Computed values

We ran MACE-MPA-0 (machine-learned potential) on TaSi₄C₅ (Imm2) (remark: without LO-TO splitting) and found that its ω_max(Γ) is 709 1/cm. We ran PET-OMat-S (machine-learned potential) on BAlP₂ (P4̄m2) (remark: without LO-TO splitting) and found that its ω_max(Γ) is 670 1/cm. We ran MACE-MPA-0 (machine-learned potential) on Li₄Zn₂SiGeO₈ (Pm) (remark: without LO-TO splitting) and found that its ω_max(Γ) is 834 1/cm. When zinc-blende TaN (F-43m) is calculated with optB88-vdW (remark: without LO-TO splitting), the ω_max(Γ) is 393 1/cm. When PbZnS₂ (lead zinc sulfide) (R3̄m) is calculated with PET-MAD-S 1.6 (machine-learned potential) (remark: without LO-TO splitting), the ω_max(Γ) is 278 1/cm. We ran SevenNet-0 (machine-learned potential) on Zr₂CSe MAX phase (P6₃/mmc) (remark: without LO-TO splitting) and found that its ω_max(Γ) is 415 1/cm. When YScIn₂N₄ (yttrium scandium indium nitride) (R3̄m) (-3% strain applied along the [112̄0] axis) is calculated with DFT-r2SCAN (remark: without LO-TO splitting), the ω_max(Γ) is 613 1/cm. We ran PET-OMat-S (machine-learned potential) on Na₆InAuS₄ (sodium indium gold sulfide) (R3̄) (remark: without LO-TO splitting) and found that its ω_max(Γ) is 306 1/cm. We ran MACE-MPA-0 (machine-learned potential) on V₂TaNbO₈ (vanadium tantalum niobium oxide) (C2/m) (remark: without LO-TO splitting) and found that its ω_max(Γ) is 755 1/cm. We ran EAM (force field) on ω-titanium (remark: without LO-TO splitting) and found that its ω_max(Γ) is 285 1/cm. When selenium (P3₁21) is calculated with PBE+D3(BJ) (remark: without LO-TO splitting), the ω_max(Γ) is 203 1/cm. Experiment gives it a highest zone-centre phonon of 237 cm⁻¹ (trigonal selenium, single crystal, A1, Raman). We ran MACE-MPA-0 (machine-learned potential) on ordered GeS₀.₄Se₀.₆ (C2/m) (remark: without LO-TO splitting) and found that its ω_max(Γ) is 194 1/cm. When B₂NP (R3m) (under biaxial strain of +0.75% in the (0001) plane) is calculated with DFT-PBE (remark: without LO-TO splitting), the ω_max(Γ) is 966 1/cm. When Ruddlesden-Popper barium orthostannate (I4/mmm) (under biaxial strain of -1.5% in the (001) plane) is calculated with rigid-ion Morse (force field) (remark: without LO-TO splitting), the ω_max(Γ) is 736 1/cm. We ran DFT-PBE on wurtzite SiGe (P63mc) (remark: without LO-TO splitting) and found that its ω_max(Γ) is 398 1/cm. In the lab, Si0.5Ge0.5 (diamond-type random alloy, Fd-3m) shows a highest zone-centre phonon of 490 cm⁻¹ (film, 300 K, Raman scattering). We ran vdW-DF-C09 on tetragonal thallium monoselenide (I4/mcm) (remark: without LO-TO splitting) and found that its ω_max(Γ) is 189 1/cm.